formula	symmetry	case	method	result	measured
LaNiO4Sr	I4mm	-	r2SCAN	lattice parameter along the a axis 3.820 Å; cell length c 12.39 Å; density ρ 6.418 g/cm3; avg. NN distance rNN 2.095 Å; minimum distance between any two atoms 1.913 Å	-
In3Np	Pm-3m	Y dopant on a Np site (YNp), substituted fraction x = 1/8	PBEsol	lattice parameter along the a axis 4.551 Å; ⟨dNN⟩ (dopant site, 12-fold coordination) 3.235 Å; relative change in volume per atom 0.241 %	-
Cr7V6	R-3m	-	r2SCAN	lattice parameter along the a axis 4.700 Å; cell length c 25.57 Å	-
AsCuGeZr	P4/nmm	Ag dopant on a Cu site (AgCu), substituted fraction x = 1/8	r2SCAN	lattice parameter along the a axis 3.722 Å; cell length c 9.746 Å; ⟨dNN⟩ (dopant site, 8-fold coordination) 2.651 Å; relative change in volume per atom 1.404 %	-
AcOPZn	R-3m	-	PBEsol	lattice parameter along the a axis 4.088 Å; cell length c 32.03 Å	-
ScHfRhCo	F-43m	Ir substituting for Rh, 1 in 8	r2SCAN	lattice parameter along the a axis 6.411 Å; ⟨dNN⟩ (dopant site, 8-fold coordination) 2.775 Å; relative change in volume per atom 0.086 %	-
Ga2MgTi	P4/mmm	Sn dopant on a Mg site (SnMg), substituted fraction x = 1/8	r2SCAN	lattice parameter along the a axis 4.090 Å; cell length c 3.918 Å; ⟨dNN⟩ (dopant site, 12-fold coordination) 2.887 Å; relative change in volume per atom 1.261 %	-
I2S2Zr	C2/m	-	r2SCAN+D3(BJ)	lattice parameter along the a axis 7.290 Å; unit-cell edge length b 12.35 Å; cell length c 7.484 Å	-
Br3ClH2Sc2	P3m1	Se dopant on a Br site (SeBr) (site 3 of 3), substituted fraction x = 1/12	r2SCAN+D3(BJ)	lattice parameter along the a axis 3.562 Å; cell length c 13.49 Å; ⟨dNN⟩ (dopant site, 6-fold coordination) 2.677 Å; relative change in volume per atom -0.436 %	-
ordered HgS0.5Te0.5	P-4m2	P dopant on a Te site (PTe), substituted fraction x = 1/8	r2SCAN	lattice parameter along the a axis 4.408 Å; cell length c 6.167 Å; ⟨dNN⟩ (dopant site, 4-fold coordination) 2.459 Å; relative change in volume per atom -2.386 %	-
Ga4NP3	P3m1	-	r2SCAN	lattice parameter along the a axis 3.696 Å; cell length c 12.15 Å	-
As2BaCdSr	Cmc2_1	-	r2SCAN	lattice parameter along the a axis 4.547 Å; unit-cell edge length b 17.66 Å; cell length c 7.631 Å	-
As4BeSn2Zn	I-4	Bi dopant on a Sn site (BiSn) (site 1 of 2), substituted fraction x = 1/10	r2SCAN	lattice parameter along the a axis 5.751 Å; cell length c 11.58 Å; ⟨dNN⟩ (dopant site, 4-fold coordination) 2.793 Å; relative change in volume per atom 0.986 %	-
La2PPt8	Cm	-	r2SCAN	lattice parameter along the a axis 5.441 Å; unit-cell edge length b 17.59 Å; cell length c 4.279 Å	-
HfTaS2Se2	Cm	-	r2SCAN+D3(BJ)	lattice parameter along the a axis 13.58 Å; unit-cell edge length b 3.536 Å; cell length c 6.159 Å; density ρ 7.309 g/cm3; avg. NN distance rNN 2.525 Å; β (conventional cell) 116.7 deg	-
Co6Ge2Si	P-62m	Zn dopant on a Ge site (ZnGe), substituted fraction x = 1/6	r2SCAN	lattice parameter along the a axis 6.630 Å; cell length c 2.679 Å; ⟨dNN⟩ (dopant site, 11-fold coordination) 2.507 Å; relative change in volume per atom -0.246 %	-
titanium(IV) oxide(B)	-	Bi dopant on a Ti site (BiTi) (5-fold site), substituted fraction x = 1/12	HSE06	lattice parameter along the a axis 12.27 Å; unit-cell edge length b 3.757 Å; cell length c 6.628 Å; ⟨dNN⟩ (dopant site, 5-fold coordination) 2.123 Å; relative change in volume per atom 3.637 %	-
Zr5Te6	P-3m1	Bi substituting for Zr (site 2 of 4), 1 in 15	r2SCAN	lattice parameter along the a axis 11.98 Å; cell length c 7.158 Å; ⟨dNN⟩ (dopant site, 6-fold coordination) 3.071 Å; relative change in volume per atom 2.783 %	-
Ru8Si	C2/m	-	r2SCAN	lattice parameter along the a axis 8.872 Å; unit-cell edge length b 8.027 Å; cell length c 3.780 Å; density ρ 11.41 g/cm3; avg. NN distance rNN 2.618 Å; average distance between Si and its 12 nearest neighbours 2.708 Å	-
Pt3Sc4Sn	Pmm2	-	r2SCAN	lattice parameter along the a axis 3.486 Å; unit-cell edge length b 4.396 Å; cell length c 10.33 Å; density ρ 9.273 g/cm3; avg. NN distance rNN 2.719 Å; average distance between Sn and its 9 nearest neighbours 2.934 Å	-
ordered Sc0.5Al0.5N	Pm	-	r2SCAN	lattice parameter along the a axis 5.259 Å; unit-cell edge length b 3.034 Å; cell length c 7.407 Å	-
tetragonal SiS2	I-42d	Fe substituting for Si, 12.5% Fe	HSE06	lattice parameter along the a axis 5.651 Å; cell length c 8.576 Å; ⟨dNN⟩ (dopant site, 4-fold coordination) 2.218 Å; relative change in volume per atom 0.980 %	-
Zn4SSe3	P3m1	-	HSE06	lattice parameter along the a axis 3.979 Å; cell length c 13.05 Å; density ρ 4.924 g/cm3; avg. NN distance rNN 2.421 Å; minimum distance between any two atoms 2.353 Å	-
C54 TiSi2	Fddd	-	r2SCAN	lattice parameter along the a axis 4.781 Å; unit-cell edge length b 8.232 Å; cell length c 8.516 Å	a = 4.8, b = 8.27, c = 8.55 Å (quoted from Rosenkranz and Frommeyer, on the paper's own axes)